With DFT (PBEsol), we obtain for Y3AlSb4 in R3m a calculated minimum direct band gap of 1.022 eV. With DD-r2SCANH, we obtain for BrClH2O2SnSr in Cm, #8 a calculated minimum direct band gap of 4.888 eV. With HISS, we obtain for CdGeAs2 in I-42d (on the lattice of ZnGeAs2) a calculated minimum direct band gap of 1.661 eV. In experiments on unstrained CdGeAs2 (chalcopyrite, I-42d), the band gap is 0.53 eV (298 K). With r2SCAN meta-GGA, we obtain for GaLi2S4Tl in I-4, #82 (keeping the Li2TlGaSe4 lattice) a calculated minimum direct band gap of 1.884 eV. With HSE06 hybrid DFT, we obtain for FMgO2Sb in P2_1/m, #11 (+1% uniaxial deformation along [001]) a calculated minimum direct band gap of 4.849 eV. With DD-r2SCANH, we obtain for GeLa4O14Si3 in Pm, #6 a calculated minimum direct band gap of 7.886 eV. Calculations on AsMgRb in P4/nmm, #129 (keeping the RbMgP lattice) with DFT (PBEsol) yield a calculated minimum direct band gap of 1.440 eV. With HSE06 hybrid DFT, we obtain for In2Al5As4Sb3 in R3m a calculated minimum direct band gap of 0.384 eV. Calculations on stannite Cu2GeSe4Zn ([001], [100] shear strain component = +3.6%) with HSE06 hybrid DFT yield a calculated minimum direct band gap of 0.881 eV, a strain energy of 3.627 meV atom⁻¹ and a τ of 1.460 GPa. In experiments on unstrained Cu2GeSe4Zn (I-4), the band gap is 1.38 eV (powder, diffuse reflectance). Calculations on BaI4Li2 in C2/m, #12 with LC-ωPBE yield a calculated minimum direct band gap of 9.899 eV, a polycrystalline shear modulus in the Voigt-Reuss-Hill approximation of 3.53 GPa, a VRH-averaged elastic modulus E of 9.40 GPa, a polycrystalline Poisson's ratio ν (Hill average) of 0.331, a longitudinal wave velocity of the polycrystalline aggregate of 1.940 km/s and a polycrystalline transverse sound velocity of 0.975 km/s. Calculations on CdZn2Se3 in Imm2 with vdW-DF3-opt2 yield a calculated minimum direct band gap of 0.717 eV. With DFT (PBEsol), we obtain for ordered Si0.5Ge0.1Sn0.4 in I-4m2, #119 (at a pressure of 2 GPa) a calculated minimum direct band gap of 0.174 eV. Calculations on pyrite-type N2Pt with QSGW yield a calculated minimum direct band gap of 2.655 eV. With LC-ωPBE, we obtain for CaZrN2 in R-3m (at 4.5 GPa) a calculated minimum direct band gap of 7.219 eV. Calculations on AlGaInN4Y in Pm, #6 with BLYP yield a calculated minimum direct band gap of 1.598 eV. Calculations on NaH3N3C3O3Cl in R3m (-0.75% biaxial strain in the (0001) plane) with GW (G0W0@HSE06) yield a calculated minimum direct band gap of 9.005 eV. With HSE06 hybrid DFT, we obtain for ordered Ge0.25Sn0.75O2 in Pmmm, #47 a calculated minimum direct band gap of 2.650 eV. Calculations on γ-NOTa (-4.5% uniaxial deformation along [001]) with DFT (PBEsol) yield a calculated minimum direct band gap of 2.317 eV. When unstrained NOTa (C2/m) is measured, the smallest direct gap is 2.59 eV (powder, optical). Calculations on CdMg5O6 in Amm2, #38 with r2SCAN50 yield a calculated minimum direct band gap of 7.148 eV. Calculations on HNSr2 in P-3m1, #164 (keeping the Ba2NH lattice) with evGW0@PBEsol yield a calculated minimum direct band gap of 2.821 eV. Calculations on AgAuBaF6 in C2, #5 with DFT (PBEsol) yield a calculated minimum direct band gap of 0.613 eV. With r2SCAN50, we obtain for CdMg4S2Se3 in R3m a calculated minimum direct band gap of 5.706 eV. Calculations on Cs2TiCl4Br2 in C2/m (on the lattice of Cs2HfCl4Br2) with DFT-LDA yield a calculated minimum direct band gap of 1.851 eV. With DFT (PBEsol), we obtain for ordered MgSe0.4Te0.6 in I-4m2, #119 (uniaxial ε_[001] = +1.6%, ε_⊥ = 0) a calculated minimum direct band gap of 2.030 eV. With mTASK, we obtain for BeCdSe2 in Cm, #8 (at a pressure of 1 GPa) a calculated minimum direct band gap of 3.259 eV. Calculations on F8SiSr2 in C2/m, #12 (+3% uniaxial deformation along [001]) with HSE06 hybrid DFT yield a calculated minimum direct band gap of 8.794 eV, a strain energy of 4.086 meV atom⁻¹ and a uniaxial stress (tension positive) of 2.947 GPa. Calculations on CuCdAlS3 in Cm with DFT-LDA yield a calculated minimum direct band gap of 0.573 eV. With HISS, we obtain for Al3As4Ga2InSb2 in Cm, #8 (uniaxial ε_[100] = +3%, ε_⊥ = 0) a calculated minimum direct band gap of 1.018 eV, a strain energy of 9.022 meV atom⁻¹ and a uniaxial stress (tension positive) of 3.707 GPa. Calculations on GaKO2 in P6_3/mmc, #194 with B1WC yield a calculated minimum direct band gap of 4.952 eV. Calculations on PSr in Immm, #71 (keeping the SrAs lattice) with LAK yield a calculated minimum direct band gap of 1.046 eV. Calculations on InN4Sc2Y in Pmm2, #25 (under biaxial strain of -2% in the (010) plane) with r2SCAN meta-GGA yield a calculated minimum direct band gap of 1.139 eV. Calculations on O2Sn in Pnma, #62 with r2SCAN+D3(BJ)-ATM yield a calculated minimum direct band gap of 1.977 eV. In experiments on O2Sn (P42/mnm), the band gap is 3.59 eV.